First-principles data

| Compound | Symmetry | System | Theory | Result | measured |
|---|---|---|---|---|---|
| orthorhombic Fe3B | Pnma, orthorhombic | - | DFT (r2SCAN) | shear modulus 107 GPa; Young's modulus 274 GPa | Fe3B (amorphous): Young's modulus 175.5 GPa (293 K) |
| NiSi2O5 | P-1 | - | r2SCAN+U | formation energy -2.50 eV/atom | - |
| Ti24W32C39 | R3m, rhombohedral | - | DFT (r2SCAN) | shear modulus 140.9 GPa; Young's modulus 366 GPa | - |
| HfSi3 | I4/mmm | - | DFT (r2SCAN) | volume 15.5 Å³/atom | - |
| ordered CrAs0.5P0.5 | P21/m, monoclinic | ISPIN = 1 | DFT (r2SCAN) | formation energy -0.21 eV/atom | - |
| CaMn2Co5 | R3m | - | DFT (r2SCAN) | density 5.95 g/cm³; energy above competing phases 67 meV/atom; cohesive energy 4.07 eV/atom; states at Fermi level 0.40 per eV per atom | - |
| Pb2FeRuO6 | C2/m, monoclinic | - | DFT (r2SCAN) | volume 12.3 Å³/atom | - |
| K2Hg3Sn2 | R-3m, rhombohedral | - | r2SCAN+rVV10 | volume 34.1 Å³/atom | - |
| LaMoS3 | Pnma | - | r2SCAN+rVV10 | calculated least direct gap 0.65 eV | - |
| Nb4Mn2Ge | P6/mmm, hexagonal | - | DFT (r2SCAN) | density 8.21 g/cm³; energy above competing phases 18 meV/atom; cohesive energy 5.37 eV/atom; states at Fermi level 0.80 per eV per atom | - |
| perovskite NaNiF3 | - | transition: Néel | r2SCAN linear response | mean-field Néel temperature by linear response 257 K; Curie-Weiss temperature by linear response -257 K; magnon bandwidth by linear response 70 meV; magnon speed by linear response 23.9 km/s | Curie-Weiss temperature -280 K (orthorhombic) |
| MnFeSe2I | I-42d | - | r2SCAN+rVV10 | magnetic moment 0.00 μB/atom | - |
| Cs4LiMgFe2(CN)12 | R-3m | (10-11) surface | DFT (r2SCAN) | surface energy 0.35 J/m2 | - |
| Au2ZrOSe4 | P63/mmc, hexagonal | - | r2SCAN+rVV10 | density 8.72 g/cm³; energy above competing phases 285 meV/atom; cohesive energy 4.19 eV/atom; states at Fermi level 0.20 per eV per atom | - |
| Ti3Cr2MnGe3 | Amm2, orthorhombic | - | DFT (r2SCAN) | formation energy -0.48 eV/atom | - |
| PdTe2 | Fd-3m, cubic | - | DFT (r2SCAN) | bulk modulus 26 GPa | PdTe2 (trigonal layered CdI2-type, P-3m1): bulk modulus 59 GPa (powder, 300 K, high-pressure XRD) |
| SrScCoRuAg | Pm, monoclinic | - | DFT (r2SCAN) | volume 21.4 Å³/atom | - |
| Ti3SiO8 | P21/c, monoclinic | - | hybrid DFT (HSE06) | volume 9.6 Å³/atom | - |
| Mn3Fe2Al3 | P63/mcm, hexagonal | - | DFT (r2SCAN) | calculated band gap 0.00 eV | - |
| Pd5Si2F2 | P21, monoclinic | - | DFT (r2SCAN) | density 7.09 g/cm³; energy above competing phases 132 meV/atom; cohesive energy 4.72 eV/atom; states at Fermi level 0.27 per eV per atom | - |
| Zn6O5 | P-1 | - | DFT (r2SCAN) | calculated least direct gap 1.67 eV | - |
| Li3Hf2Cu3 | P4/mmm | - | DFT (r2SCAN) | largest atomic moment 0.22 μB; magnetisation 0.10 T; size of the spin polarisation at Fermi level 11 %; lead of parallel spins over the best other order 4 meV per magnetic atom | - |
| Sc2Te3 | P21/m, monoclinic | - | r2SCAN+rVV10 | formation energy -1.41 eV/atom | - |
| ordered AlSb0.8P0.2 | P21, monoclinic | - | r2SCAN+rVV10 | volume 27.1 Å³/atom | - |